Ag8SnSe6 (space group Pmn21) by r²SCAN+D3 (remark: it relaxed far from the starting structure) → lattice constant a 7.971 Å, lattice constant b 7.763 Å, lattice constant c 10.921 Å; vs experimental value: a = 11.07 Å (β', 298 K, on the paper's own axes)
demicheleite-(I) (bismuth thioiodide), structure from r2SCAN with the rVV10 vdW correction by PBE0 (remark: it relaxed far from the starting structure) → calculated least direct gap 3.13 eV; vs experimental value: smallest direct gap = 1.63 eV (room-temperature photoluminescence peak)
Heusler Co2SnTi by AM05 → net magnetic moment 0.49 μB/atom; vs experimental value: saturation moment per atom = 0.49 μB
sylvanite (AgAuTe4) by PBE+D3 → lattice constant a 8.877 Å, lattice constant b 4.359 Å, lattice constant c 10.134 Å, cell angle β 124.33 degrees; vs experimental value: b = 4.478 Å (X-ray structure refinement, on the paper's own axes)
inverse spinel diiron nickel tetraoxide (space group #74) by LDA → formation energy -1.31 eV/atom; vs experimental value: NiFe2O4 (trevorite, Fd-3m): formation enthalpy = -1070.5 kJ/mol (298 K)
zinc blende boron monophosphide (space group #216) by r2SCAN → calculated band gap 1.44 eV; vs experimental value: band gap = 2.0 eV (300 K)
HgTe (space group F-43m) by vdW-DF3-opt2 → volume 35.6 Å³/atom; vs experimental value: volume = 33.50 Å³/atom (diffraction)
bismuth oxyselenide (space group #139) by r2SCAN → electronic permittivity 10.9; vs experimental value: electronic permittivity = 13.3 (single crystal, in the basal plane, infrared reflectivity fit)
cadmium selenochromite spinel by r²SCAN+rVV10 → formation energy -0.83 eV/atom
ordered Ba0.5Sr0.5TiO3 (space group #225), structure from r2SCAN relaxation by r²SCANh → calculated band gap 3.03 eV; vs experimental value: Ba0.5Sr0.5TiO3 (alloy, Pm-3m): optical gap = 3.96 eV (film)
rock salt tantalum(III) nitride by PBE → formation energy -0.83 eV/atom; vs experimental value: TaN (B35 type, P6/mmm): formation enthalpy = -59 kcal/mol (298 K)
alpha-samarium metal (space group #166) by optB88-vdW → volume 32.8 Å³/atom; vs experimental value: volume = 33.12 Å³/atom (diffraction)
rutile tin(IV) oxide by r²SCANh (remark: of the electrons alone, at long wavelengths) → refractive index 1.97, birefringence 0.0900; vs experimental value: refractive index = 1.996 (tetragonal, at 589 nm), size of the birefringence = 0.097 (cassiterite (rutile), at 589 nm)
rubidium dihydrogen orthophosphate (space group #122) by optB88-vdW → lattice constant a 7.547 Å, lattice constant c 7.250 Å; vs experimental value: a = 7.58, c = 7.28 Å (H2_2 (KH2PO4 type))
Heusler AlNbNi2 by AM05 → volume 13.0 Å³/atom
L12 CoPt3 by OFR2 → bulk modulus 252 GPa
PdCrO2 (space group R-3m) by optB88-vdW → bulk modulus 174 GPa
Mg3Sb2 (space group P-3m1) by HSE06+D3 → lattice constant a 4.478 Å, lattice constant c 7.052 Å; vs experimental value: a = 4.582, c = 7.243 Å (α, La2O3 type)
B3 aluminum monophosphide by PBEsol → calculated band gap 1.45 eV; vs experimental value: band gap = 2.45 eV (300 K)
helvite (Be3Mn4O12SSi3) by r²SCANh → calculated least direct gap 4.46 eV
dimorphite (tetraarsenic trisulfide) (space group #62) by BLYP (remark: it relaxed far from the starting structure; from a calculation that gave no moduli) → elastic constant C11 0.0 GPa, elastic constant C12 0.0 GPa, elastic constant C13 0.0 GPa, elastic constant C33 0.0 GPa, elastic constant C44 0.0 GPa, elastic constant C66 0.0 GPa
I6TeTl2 (space group #14) by optB88-vdW → lattice constant a 7.783 Å, lattice constant b 8.320 Å, lattice constant c 13.710 Å, cell angle β 123.78 degrees; vs experimental value: a = 7.765, b = 8.174, c = 13.756 Å (X-ray powder diffraction, on the paper's own axes)
diaspore (aluminium oxide hydroxide) (space group #62) by r²SCANh → isotropic shear modulus 124 GPa, isotropic Young's modulus 294 GPa, isotropic Poisson's ratio 0.189, elastic constant C11 351 GPa, elastic constant C12 97.3 GPa, elastic constant C13 72.3 GPa; vs experimental value: shear modulus = 117.2 GPa (by Brillouin spectroscopy, on a single crystal)
BaIrO3 (space group Pm-3m) by revPBE+D3 → net magnetic moment 0.00 μB/atom; vs experimental value: BaIrO3 (9R, C2/m): saturation moment per atom = 0.006 μB (single crystal, weak ferromagnetism, approximate, below Tc)